Crystal & Symmetry & System & Functional & Remark & Result & expt. \\
\hline
LiBiOSe & P4/nmm, tetragonal & -0.75% biaxial strain in the (001) plane & MS1 & - & volume 17.6 Å³/atom & - \\
Sr$_{3}$ZnO$_{4}$ & Cmmm, orthorhombic & - & revTPSS & doubtful: it includes the strain energy of another functional's geometry & formation energy -2.26 eV/atom & - \\
Be$_{3}$MgCd$_{2}$Se$_{6}$ & C2, monoclinic & - & PBEsol & - & formation energy -0.72 eV/atom & - \\
Mg$_{2}$Cd & C2/c, monoclinic & on the lattice of Mg2Rh & LDA & - & calculated band gap 0.00 eV & - \\
c-trihafnium tetranitride & - & -1.5% uniaxial strain along [110] & r2SCAN & without LO-TO splitting & highest zone-center phonon frequency 707 cm-1 & - \\
Ge$_{3}$In$_{2}$S$_{6}$ & R3m, rhombohedral & on the lattice of Ge3Bi2S6 & rVV10 & - & density of states within about 0.4 eV of the Fermi level 0.217 states/eV per atom & - \\
RbLi2Sb & Amm2 & - & WC & - & mean electron effective mass 0.20 m_e & - \\
ordered LaSb$_{0.5}$As$_{0.5}$ & P4/mmm, tetragonal & - & PBEsol & - & transverse speed of sound in a polycrystal 2.367 km/s; elastic Debye temperature 249.1 K & - \\
trigonal barium silicide & P$\bar{3}$m1, trigonal & - & r2SCAN & - & density of states within about 0.2 eV of the Fermi level 0.284 states/eV per atom; mean Fermi velocity 5.648 10⁵ m/s & - \\
Pd$_{2}$Ni & I4/mmm, tetragonal & +3% uniaxial strain along [001] & HSE06 & - & volume 14.1 Å³/atom & - \\
ordered V$_{3}$Ge$_{0.5}$Sn$_{0.5}$ & Pm$\bar{3}$, cubic & - & PBEsol+DMFT & - & largest lasting moment of a d shell in the paramagnet 0.329 μB; largest instantaneous moment of a d shell 1.909 μB; mass enhancement of the quasiparticles 1.345 & - \\
Co4Pd & Immm & - & PBEsol & - & formation energy 0.06 eV/atom & - \\
HfZrTiSe6 & P3m1 & - & HSE06+D3(BJ) & - & calculated band gap 0.29 eV & - \\
HfVN$_{2}$ & P$\bar{6}$, hexagonal & - & PBEsol+DMFT & - & largest lasting moment of a d shell in the paramagnet 0.557 μB; largest instantaneous moment of a d shell 1.761 μB; mass enhancement of the quasiparticles 1.385 & - \\
CuGaBr$_{4}$ & I$\bar{4}$, tetragonal & - & PBEsol & without LO-TO splitting & highest zone-center phonon frequency 256 cm-1 & - \\
ordered Mo$_{1.5}$W$_{0.5}$IrNi & Fmm2, orthorhombic & - & PBEsol & - & volume 13.8 Å³/atom & - \\
PtPdTe$_{3}$S & P3m1, trigonal & - & HSE06+D3(BJ) & - & lowest optical phonon at the zone centre (negative if imaginary) 55.68 cm⁻¹ & - \\
ThCr2Si2-type GdIr$_{2}$Si$_{2}$ & - & - & HSE06 & - & density of states within about 0.4 eV of the Fermi level 0.245 states/eV per atom; largest spin moment on one atom 7.143 μB & - \\
Zn4SeS2Te & Cm & +3.6% uniaxial strain along [100], other dimensions held & DD-RSH-CAM & - & calculated band gap 1.87 eV & - \\
Cu$_{2}$CoHfSe$_{4}$ & I$\bar{4}$2m, tetragonal & - & HSE06 & doubtful & calculated band gap 1.76 eV & - \\
NbZr2Zn3 & P4/mmm & - & PBEsol & - & density of states within about 0.4 eV of the Fermi level 0.633 states/eV per atom; highest zone-centre vibration of the computed cell 233.5 cm⁻¹ & - \\
alpha-WSnO$_{4}$ & - & +2.25% biaxial strain in the (100) plane & HSE06 & doubtful: the cell may not be fully relaxed; without LO-TO splitting & highest zone-center phonon frequency 997 cm-1 & unstrained WSnO4 (Pnna): highest zone-centre phonon = 778 cm⁻¹ (powder, micro-Raman spectroscopy) \\
ordered Rb$_{1.25}$Na$_{0.75}$S & Pm, monoclinic & - & PBEsol & - & volume 29.8 Å³/atom & - \\
Cs$_{2}$Na$_{2}$PoTe & Imma, orthorhombic & - & optB86b-vdW & - & mean electron effective mass 0.20 m_e & - \\